DFT results

MgBe2S3 in I-4m2 was studied in DFT-HSE06, where its cell volume per atom equals 16.8 Å3/atom.
Y4BiMgSe4 in I4/m was studied in r2SCAN+rVV10, where its G-modulus equals 39 GPa and its modulus of elasticity equals 100 GPa.
Li3InP2 in P42/nmc was studied in DFT-HSE06, where its total magnetic moment per atom equals 0.00 μB per atom.
Within DFT-HSE06, cubic Sc2CO in #227 is found to have a total magnetic moment per atom of 0.00 μB per atom.
trigonal SrPb2 in #164 was studied in DFT-r2SCAN, where its total magnetic moment per atom equals 0.00 μB per atom.
Within r2SCAN+U, monoclinic Tl2VO3 in #11 is found to have a theoretical band-gap energy of 0.37 eV.
Zr2N in I41/amd was studied in DFT-r2SCAN, where its theoretical band-gap energy equals 0.00 eV.
Within HSE06 with spin-orbit coupling where it matters, at 300 K, CsK2Sb in Fm-3m is found to have a density of states effective mass of holes calculated with the HSE06 hybrid functional of 2.58 m_e.
Within DFT-r2SCAN, the (110) facet of cubic LiMg2Ag in #225 is found to have a surface formation energy of 0.89 J m-2.
tetragonal Zn2P2S in #119 was studied in r2SCANh, where its cell volume per atom equals 20.6 Å3/atom.
Within r2SCANh, rhombohedral CdGa18P18S in #146 is found to have a theoretical E_gap with SO coupling of 2.33 eV, a ρ of 4.19 g/cm^3 and a decomposition energy (negative if stable) of 22 meV per atom.
trigonal Ba4Pb3Ti4Nb4O24 in #164 was studied in DFT-r2SCAN, where its ΔE_f equals -2.91 eV/atom.
Within DFT-r2SCAN, orthorhombic CaGeN2 in #33 is found to have a total magnetic moment per atom of 0.00 μB per atom.
Within DFT-HSE06, triclinic K5Cu3O4 in #2 (temperature: 300) is found to have a largest eigenvalue of the κ_l tensor at room temperature (HSE06 + BTE) of 0.99 W/(m K), a directionally averaged lattice thermal conductivity κ_L of the isotopically pure crystal at room temperature from the HSE06 phonon BTE of 0.76 W/(m K), a Γ_4ph/Γ_total of heat-carrying modes (300 K, BTE, HSE06) of 18.6 %, a mean free path above which phonons carry half of the heat at room temperature (Boltzmann transport, HSE06) of 5.8 nm, a κ_L along a at room temperature (HSE06, BTE) of 0.95 W/(m K) and a κ_lat along the b axis at room temperature from the phonon Boltzmann equation in HSE06 of 0.74 W/(m K).
marcasite-type RuTe2 was studied in DFT-r2SCAN, where its cell volume per atom equals 23.1 Å3/atom. As measured, RuTe2 (Pnnm) has a volume of 22.66 Å³/atom (diffraction).
Within PBE0, SrBrF5 in P-1 is found to have a theoretical min. direct gap of 6.39 eV, a theoretical E_gap with SO coupling of 6.24 eV, a ρ of 3.31 g/cm^3 and a decomposition energy (negative if stable) of 8 meV per atom.
AgGaSi2As4 in I-4 (temperature: 300, grain: 50) was studied in DFT-r2SCAN, where its κ_ph ∥ c (300 K, BTE, r2SCAN) equals 8.68 W/(m K) and its κ_L/κ_L,bulk for a grain size of 50 nm (r2SCAN, 300 K) equals 33 %.
rhombohedral ZnIn3AsSe4 in #160 was studied in an optimally tuned hybrid (PBE-based), where its tuned short-range Hartree–Fock exchange fraction equals 30.3 % and its WF spread Ω for the orbital used to tune the hybrid equals 2.60 Å².
Within derived from HSE06, and from the Bethe-Salpeter equation (on r2SCAN's bands, from G0W0's gap), with any spin-orbit correction, cubic BaSbO3 in #225 is found to have a spin-orbit-corrected transition energy of the lowest dipole-allowed exciton of 2.80 eV.
Within DFT-r2SCAN, tetragonal CuAlGeSe4 in #82 is found to have a bulk modulus of 45 GPa.
Within DFT-HSE06, Ni2InO4 in R-3m is found to have a cell volume per atom of 10.9 Å3/atom.
Within Boltzmann equation in PET-MAD, on a structure that the potential relaxed and DFT didn't, rhombohedral ZnGaON in #160 (temperature: 300, grain: 20) is found to have an average lattice thermal conductivity at room temperature from the Boltzmann transport equation with a machine-learned potential of 63.49 W/(m K), a highest principal lattice thermal conductivity at room temperature from the Peierls–Boltzmann equation with a machine-learned force field of 65.25 W/(m K), a κ_L along the lowest-κ direction at room temperature (MLIP, BTE) of 59.97 W/(m K), a MLIP-based Boltzmann-transport lattice thermal conductivity anisotropy (highest/lowest direction) at room temperature of 1.09, a mean lattice contribution to the thermal conductivity at room temperature with all elements monoisotopic (Boltzmann equation, machine-learnt potential) of 69.31 W/(m K) and an average phonon linewidth-to-frequency ratio at room temperature from the Boltzmann transport equation with a machine-learned interatomic potential of 0.70 %.
Within DFT-PBEsol, triclinic CsGaSi7Te12 in #1 is found to have a cell volume per atom of 43.9 Å3/atom.
The (110) facet of orthorhombic In4GaN5 in #33 was studied in r2SCAN+rVV10, where its surface formation energy equals 1.78 J m-2.